Compound  Symmetry  Method  Result  experiment
Fr2KScBr6  Fm-3m  r²SCAN+rVV10 shifted to the HSE06 gap  refractive index at long wavelengths 1.76; electronic permittivity 3.11; refractive index at 589 nm 1.80; Abbe number 29; onset of direct absorption at 1 per μm 4.89 eV; calculated onset above band gap 0.20 eV  -
In4GeS4  Pa-3  r²SCAN shifted to the HSE06 gap  refractive index at long wavelengths 2.69; electronic permittivity 7.24; refractive index at 589 nm 3.09; onset of direct absorption at 1 per μm 2.04 eV; calculated onset above band gap 0.02 eV; onset of direct absorption at 10 per μm 2.99 eV  -
KUO₂S  P4mm  r²SCAN shifted to the HSE06 gap  refractive index at long wavelengths 2.14; electronic permittivity 4.57; refractive index at 589 nm 2.22; birefringence at long wavelengths 0.272; birefringence at 589 nm 0.342; Abbe number 17  -
CsCe(CO₃)₂  C2/c  r²SCAN+U shifted to the HSE06 gap  refractive index at long wavelengths 1.63; electronic permittivity 2.65; refractive index at 589 nm 1.64; birefringence at long wavelengths 0.092; birefringence at 589 nm 0.095; Abbe number 67  -
NaV(NH3)O3  P63  r²SCAN shifted to the HSE06 gap  refractive index at long wavelengths 1.76; electronic permittivity 3.11; refractive index at 589 nm 1.80; birefringence at long wavelengths 0.253; birefringence at 589 nm 0.275; Abbe number 32  -
KMgBe2F8  P-1  r²SCAN shifted to the HSE06 gap  refractive index at long wavelengths 1.46; electronic permittivity 2.13; refractive index at 589 nm 1.51; birefringence at long wavelengths 0.277; birefringence at 589 nm 0.388; onset of direct absorption at 1 per μm 3.08 eV  -
Sr4BiPO  I4mm  r²SCAN+rVV10 shifted to the HSE06 gap  refractive index at long wavelengths 2.68; electronic permittivity 7.17; refractive index at 589 nm 3.16; birefringence at long wavelengths 0.067; birefringence at 589 nm 0.190; onset of direct absorption at 1 per μm 1.72 eV  -
CsNa2CrH6  Pnnm  r²SCAN shifted to the HSE06 gap  refractive index at long wavelengths 1.76; electronic permittivity 3.10; refractive index at 589 nm 1.81; birefringence at long wavelengths 0.014; birefringence at 589 nm 0.016; Abbe number 24  -
Pu3SeBr7  P3m1  r²SCAN+rVV10 shifted to the HSE06 gap  refractive index at long wavelengths 1.92; electronic permittivity 3.70; refractive index at 589 nm 1.99; birefringence at long wavelengths 0.142; birefringence at 589 nm 0.183; Abbe number 16  -
Bi₆MnTe₁₀  R3̄m  r²SCAN+rVV10 shifted to the HSE06 gap  refractive index at long wavelengths 4.79; electronic permittivity 22.9; refractive index at 589 nm 6.56; birefringence at long wavelengths 0.153; birefringence at 589 nm 0.340; onset of direct absorption at 1 per μm 1.16 eV  -
Y2Ti2O7  Cmc21  r²SCAN shifted to the HSE06 gap  refractive index at long wavelengths 2.11; electronic permittivity 4.46; refractive index at 589 nm 2.16; birefringence at long wavelengths 0.027; birefringence at 589 nm 0.028; Abbe number 32  Y2Ti2O7 (Fd-3m): refractive index 2.34 (quoted bulk value)
HgSeCl  P1̄  r²SCAN+rVV10 shifted to the HSE06 gap  refractive index at long wavelengths 2.52; electronic permittivity 6.34; refractive index at 589 nm 2.70; birefringence at long wavelengths 0.504; birefringence at 589 nm 0.584; onset of direct absorption at 1 per μm 1.60 eV  -